When wurtz-kesterite copper zinc silicon sulfide (biaxial ε_∥ = +0.75%, (001) plane) is calculated with r2SCAN meta-GGA, the static dielectric constant is 8.8.
When Ru3Ni2Al5 (P4/mmm) is calculated with optB88-vdW, the density of states within about 0.2 eV of the Fermi level is 0.572 states/eV per atom.
We ran HSE06 hybrid DFT on monoclinic Sn₄SSe₂Te (P2/m) and found that its lowest optical phonon at the zone centre (negative if imaginary) is -92.44 cm⁻¹.
We ran BLYP on tetragonal La₃Zn₂Ga (P4/mmm) (biaxial ε_∥ = -1.5%, (100) plane) and found that its volume is 28.0 Å³ per atom.
When La2Ge2S3OCl2 (Pm) is calculated with HSE06 hybrid DFT, the volume is 29.2 Å³ per atom.
We ran HSE06 hybrid DFT on orthorhombic VPd (Pmma) and found that its formation energy is -0.18 eV per atom.
When tetragonal ZrNbAl (I4/mmm) is calculated with DFT (PBEsol), the volume is 19.0 Å³ per atom.
When triclinic Mg₄Zn₂Te₃S₃ (P1) is calculated with r2SCAN meta-GGA, the mean electron effective mass is 0.22 electron masses.
We ran HSE06 hybrid DFT on orthorhombic cobalt digermanide (CoGe₂) (Cmce) (shear strain of +5.4% between the [001] and [100] directions) and found that its computed band gap is 0.00 eV. As measured, unstrained CoGe2 (phase not stated) has a band gap of 0 eV (metallic, no gap).
We ran DFT (PBEsol) on B2 PdIn and found that its density of states within about 0.2 eV of the Fermi level is 0.345 states/eV per atom, its mean Fermi velocity is 10.05 10⁵ m/s, its Drude plasma energy (mean over directions) is 7.809 eV, its resistivity times mean free path, ρλ (mean over directions) is 8.815 10⁻¹⁶ Ω m² and its energy relative to the P213 structure is 10.12 meV/atom.
We ran rigid-ion Morse (force field) on wurtzite ZnO (P63mc) (-0.5% uniaxial strain along [1-100]) and found that its lowest optical phonon at the zone centre (negative if imaginary) is 109.5 cm⁻¹.
We ran r²SCAN+rVV10 on FeRhCoSi (F-43m) (-2% uniaxial strain along [001]) and found that its density of states within about 0.2 eV of the Fermi level is 0.635 states/eV per atom, its mean Fermi velocity is 3.648 10⁵ m/s, its spin polarisation near the Fermi level is -51.37 %, its largest spin moment on one atom is 3.245 μB, its energy relative to the unstrained cell is 2.083 meV/atom and its uniaxial stress, positive in tension is -3.042 GPa.
When diyttrium carbide electride (R-3m) (shear strain of +3% between the [11-20] and [1-100] directions) is calculated with HSE06 hybrid DFT (remark: without LO-TO splitting), the highest zone-center phonon frequency is 405 cm⁻¹.
When CoAs2 (P21/c) is calculated with DFT (PBEsol), the volume is 15.0 Å³ per atom. When it is measured, the volume is 15.42 Å³/atom (diffraction).
We ran DFT (PBEsol) on rhombohedral Hg₂Zn₅S₄Se₃ (R3m) and found that its shear modulus (Hill average) is 24.54 GPa, its Young's modulus (Hill average) is 65.41 GPa, its elastic constant C11 is 95.19 GPa, its elastic constant C12 is 48.68 GPa, its elastic constant C13 is 44.12 GPa and its elastic constant C33 is 126.7 GPa.
When tetragonal La₂CuSiAl₆ (P4mm) is calculated with r2SCAN meta-GGA (remark: doubtful), the density of states within about 0.2 eV of the Fermi level is 0.483 states/eV per atom.
When cubic SrPbFeBiO₆ (F-43m) is calculated with vdW-DF (remark: not the ground state; doubtful: the result may owe much to the strain of another method's geometry), the net magnetic moment is 0.29 μB per atom.
We ran vdW-DF2 on orthorhombic Ir₂NiCoAl₄ (Cmmm) and found that its volume is 13.5 Å³ per atom.
When tetragonal CuPS₃ (P4₂/mnm) ([001] axis strained uniaxially by +1.2%) is calculated with r2SCAN meta-GGA, the energy relative to the unstrained cell is 0.548 meV/atom and the uniaxial stress, positive in tension is 0.709 GPa.
We ran r2SCAN meta-GGA on orthorhombic tridymite (SiO2) (C2221) (at 1.5 GPa) and found that its volume is 13.9 Å³ per atom. Experiment gives SiO2 (C2221) at ambient pressure a volume of 15.08 Å³/atom (diffraction).
We ran r²SCAN0 on tetragonal In₅Al₂Sb₇ (I-4m2) and found that its computed smallest direct gap is 1.561 eV.
We ran r2SCAN meta-GGA on cubic Sc₄Au₄SnGe₃ (P-43m) and found that its density is 8.681 g/cm³, its mean distance to the nearest neighbour is 2.710 Å, its lattice constant a is 6.295 Å, its mean distance from Sn to its 4 nearest neighbours is 2.773 Å and its mean distance from Ge to its 4 nearest neighbours is 2.710 Å.
When trigonal Sr₂GeSe₃ (P-3m1) (in the Sr₂SnSe₃ lattice) is calculated with HSE12s, the computed smallest direct gap is 2.236 eV.
We ran r2SCAN meta-GGA on LaY2Cd3 (P-3m1) and found that its density is 6.548 g/cm³, its mean distance to the nearest neighbour is 3.225 Å, its lattice constant a is 5.389 Å, its lattice constant c is 6.595 Å, its mean distance from La to its 8 nearest neighbours is 3.299 Å and its mean distance from Y to its 8 nearest neighbours is 3.300 Å.